{"compound": "Cd3HgSTe2Se", "space_group": "Cm, #8", "system": "neutral vacant Se site (VSe), 32-atom cell, μi = μi(pure element)", "method": "GGA-PBEsol", "E_form [eV]": 2.0}
{"compound": "P2TaNbO8", "space_group": "Immm", "method": "RPBE", "remark": "doubtful: it includes the strain energy of another functional's geometry", "ΔH_mix relative to PTaO4 (Cmmm) and PNbO4 (Cmmm) [meV/atom]": -5.363}
{"compound": "Ba2Sr2MoRuO8", "space_group": "Amm2, #38", "method": "LDA", "volume [Å3/atom]": 14}
{"compound": "(110)-oriented HfTaNbC3 surface", "space_group": "I4mm, #107", "system": "9.1 Å thick film", "method": "GGA-PBE", "⟨dNN⟩ [Å]": 2.170, "film thickness (nucleus to nucleus) [Å]": 6.903, "minimum interatomic distance [Å]": 2.057}
{"compound": "RbC8 (rubidium graphite)", "space_group": "P6/mmm, #191", "system": "(10-10) surface, 12.9 Å thick film", "method": "LDA", "remark": "doubtful: it includes the strain energy of another functional's geometry", "surface energy γ [J/m^2]": 2.9}
{"compound": "(110)-oriented Sn2F3I surface", "space_group": "Cmcm, #63", "system": "12.2 Å thick film", "method": "PBEsol+D3", "ionisation energy [eV]": 5.4}
{"compound": "(100)-oriented LiSbF2Br2 surface", "space_group": "Pmn21, #31", "system": "7.8 Å thick film", "method": "GGA-PBEsol", "ionisation energy [eV]": 6.7}
{"compound": "ordered Mg0.5Zn0.5O", "space_group": "Pmn21, #31", "system": "Ag-for-Zn substitution (AgZn), in-plane biaxial strain of +1%, (001)-oriented ({100} in the tetragonal setting), 1 of 8 sites doped", "method": "GGA-PBEsol", "total spin moment per cell [Bohr magnetons]": 0.999, "maximum atom-resolved spin moment [Bohr magnetons]": 0.300}
{"compound": "dyscrasite (Ag3Sb)", "space_group": "Pmm2, #25", "method": "PBE+SOC", "remark": "doubtful: it includes the strain energy of another functional's geometry", "formation energy per atom [eV/atom]": 0.1, "observed": "formation enthalpy = 0.841 kJ/mol (298.15 K, solid-state galvanic cell)"}
{"compound": "V3Mn3Sn2", "space_group": "P-6m2, #187", "method": "GGA-PBEsol", "magnetization M [μB/atom]": 0.4}
{"compound": "Ga3AlSb2As2", "space_group": "P-4m2", "system": "Be substituting for Al, 1 in 4", "method": "GGA-PBEsol", "cell parameter a [Å]": 4.146, "c [Å]": 11.79, "average distance from the impurity site to the 4 nearest atoms [Å]": 2.420, "atomic volume change ΔΩ/Ω0 [%]": -1.991}
{"compound": "MoFePt2Sn2", "space_group": "R3m, #160", "system": "Au-for-Pt substitution (AuPt) (next to 3 Fe, 1 Mo and 4 Sn), on 1 of 8 sublattice sites", "method": "SevenNet-l3i5 (machine-learned potential)", "substitution energy E_sub [eV]": 1.3}
{"compound": "Y4InN5", "space_group": "Immm, #71", "method": "GGA-PBE", "remark": "doubtful: it includes the strain energy of another functional's geometry", "formation energy per atom [eV/atom]": -1.3}
{"compound": "SrHg", "space_group": "Pm-3m, #221", "system": "Ga-for-Hg substitution (GaHg), on 1 of 16 sublattice sites", "method": "r²SCAN", "N(E) within ~0.4 eV of EF [states/eV per atom]": 0.643}
{"compound": "Mg2SnPbO4", "space_group": "I4mm", "method": "r2SCAN+D3(BJ)", "theoretical energy band gap [eV]": 1.6}
{"compound": "ZnCdCl3Br", "space_group": "P3m1", "method": "PBE+D3", "remark": "doubtful: it includes the strain energy of another functional's geometry", "ΔH_mix relative to Cd2Cl3Br (P3m1) and Zn2Cl3Br (P3m1) [meV/atom]": 15.31}
{"compound": "Pt3Se4Te2", "space_group": "P3m1", "method": "LDA", "N(E) within ~0.2 eV of EF [states/eV per atom]": 0.327}
{"compound": "NiSi (nickel monosilicide)", "space_group": "Pmmn, #59", "system": "(010) surface, 6.5 Å thick film", "method": "GGA-PBEsol", "⟨dNN⟩ [Å]": 2.299, "film thickness (nucleus to nucleus) [Å]": 4.876, "minimum interatomic distance [Å]": 2.266}
{"compound": "ordered Ga0.5Al0.5P", "space_group": "Cm, #8", "method": "GGA-PBEsol", "formation energy per atom [eV/atom]": -0.5}
{"compound": "HfZrGe4Si2O16", "space_group": "C2/m, #12", "method": "GGA-PBEsol", "conduction-band effective mass [mₑ]": 0.41}
{"compound": "HfTiMo2C4", "space_group": "C2/m", "method": "r²SCAN", "remark": "doubtful: it includes the strain energy of another functional's geometry", "formation energy per atom [eV/atom]": -0.6}
{"compound": "Sc2AlN3", "space_group": "Immm, #71", "method": "SevenNet-0 (machine-learned potential)", "volume [Å3/atom]": 11}
{"compound": "(11-20)-oriented ordered CuTe0.5Se0.5 surface", "space_group": "P-6m2, #187", "system": "8.1 Å thick film", "method": "GGA-PBE", "N(E) within ~0.2 eV of EF [states/eV per atom]": 0.722}
{"compound": "WSSe", "space_group": "R3m", "system": "sheet, 1 layer", "method": "PET-OMAD-S+D3(BJ) (machine-learned potential)", "formation energy per atom [eV/atom]": -0.6}
{"compound": "ordered In0.25Ga0.75As", "space_group": "Amm2, #38", "method": "WC", "theoretical energy band gap [eV]": 0.0, "observed": "In0.25Ga0.75As (alloy, F-43m): band gap = 1.18 eV (film, strained on GaAs, optical measurement)"}
{"compound": "(0001)-oriented dhcp cobalt surface", "system": "13.9 Å thick film", "method": "LDA", "magnetization M [μB/atom]": 1.6}
{"compound": "W2MoReS8", "space_group": "Pmm2, #25", "system": "neutral vacant W site (VW) (site 2 of 2), 24-atom host supercell", "method": "PBE+D3(BJ)", "remark": "doubtful: the cells may differ in a second way, such as a distortion that only some of them made, so their differences needn't come from the stated change", "maximum change in position of a host atom [Å]": 0.174}
{"compound": "W2Mo3", "space_group": "C2/m", "system": "(100) surface, 19.2 Å film", "method": "GGA-PBE", "work function φ [eV]": 4.2}
{"compound": "ordered Sn0.125Si0.875", "space_group": "P-4m2, #115", "system": "neutral Sn on the Si site (SnSi) (site 2 of 4), 32-atom host supercell", "method": "HSE06", "theoretical width of the largest electronic gap close to EF [eV]": 0.567, "theoretical E_gap (HOMO-LUMO) [eV]": 0.567}
{"compound": "orthorhombic dimolybdenum carbide", "method": "LDA", "volume [Å3/atom]": 12}
{"compound": "Mg3H2Cl4", "system": "(100) film, about 7 Å thick (on the ordered crystal's own axes), with I for the outermost Cl", "method": "PBE+D3(BJ)", "electron affinity (EA) [eV]": 3.2}
{"compound": "(010)-oriented Ga3P2As surface", "space_group": "Imm2, #44", "system": "11.7 Å thick film", "method": "HSE06@PBE", "theoretical smallest valence-to-conduction band gap at the same k-point [eV]": 2.249}